compound & space group & functional & formation energy from the elements [eV per atom] & measured \\
\hline
Ba1 Cu1 Ga3 & I4mm, No. 107 & r²SCAN & -0.39 & - \\
shcherbinaite (V2O5) & - & r²SCAN+rVV10 & -2.49 & formation enthalpy -373 kcal/mol (298 K) \\
Cl1 K2 Nb1 O3 & Aem2, No. 39 & r²SCAN+rVV10 & -2.58 & - \\
Au4 O5 S1 & P-4, No. 81 & r²SCAN & -0.40 & - \\
K5 Li1 O2 S1 & P4/mmm, No. 123 & r²SCAN+rVV10 & -1.33 & - \\
HfBeAs2 & P3m1 & r²SCAN & -0.62 & - \\
Mo1 Na1 O6 V1 & P3, No. 143 & r²SCAN & -2.29 & - \\
Au2 Ga1 Mg1 & Fm-3m, No. 225 & r²SCAN & -0.36 & - \\
B2 Ba1 O8 Si2 & P-3c1, No. 165 & GGA-PBEsol & -2.85 & - \\
La4Si3 & C2/c & r²SCAN & -0.61 & - \\
Ga1 Li1 Zn1 & Cmcm, No. 63 & r²SCAN & -0.21 & - \\
Cu2 Rb1 S4 Ta1 & Ama2, No. 40 & r²SCAN & -1.03 & - \\
Al5 Cu1 Ti2 & P4/mmm, No. 123 & r²SCAN & -0.44 & - \\
Ga2 Ge1 O6 Zn1 & R3, No. 146 & HSE & -1.77 & - \\
Cd1 Li2 Th1 & Fm-3m, No. 225 & r²SCAN & 0.05 & - \\
Cr1 Nb1 Si1 & P-62m, No. 189 & GGA-PBE & -0.51 & - \\
Cs4PtAu3 & P-3m1 & r²SCAN+rVV10 & -0.27 & - \\
Bi2 S2 Se1 & P-3m1, No. 164 & r²SCAN & -0.39 & - \\
Bi1 Sr1 & P63/mmc, No. 194 & r²SCAN & -1.02 & - \\
Ca1 Pb1 Sr1 & Pnma, No. 62 & r²SCAN & -0.76 & - \\
rutile-type PdF2 & - & r²SCAN+rVV10 & -1.41 & formation enthalpy -495 kJ/mol (at 298 K, by solution calorimetry) \\
PbThV2O8 & I-4 & r²SCAN & -2.81 & - \\
Mn1 O3 Sm1 & Pnma, No. 62 & r²SCAN & -3.00 & - \\
As1 Pd5 & C2/m, No. 12 & r²SCAN & -0.27 & - \\
O3 Sr1 W1 & Pm-3m, No. 221 & r²SCAN & -2.57 & - \\
Be1 I4 Na2 & Pnma, No. 62 & r²SCAN+rVV10 & -1.10 & - \\
RbBO2 & Fd-3m & DFT-LDA & -2.35 & RbBO2 (R-3c): formation enthalpy -971 kJ/mol (298 K) \\
LaCuSe2 & P21/c & r²SCAN+rVV10 & -1.55 & - \\
orthorhombic TlF & Pbcm, No. 57 & rev-vdW-DF2 & -1.78 & formation enthalpy -324.7 kJ/mol (298 K) \\
Ga1 Li1 Se2 & I4/mcm, No. 140 & HSE06+D3 & -0.93 & - \\
Cs2 H2 Pd3 & R-3m, No. 166 & r²SCAN & -0.23 & - \\
Ni1 S2 & P-4m2, No. 115 & r²SCAN & 0.10 & Ni1 S2 (Pa-3): formation enthalpy -131.4 kJ/mol, or -0.454 eV/atom (298 K) \\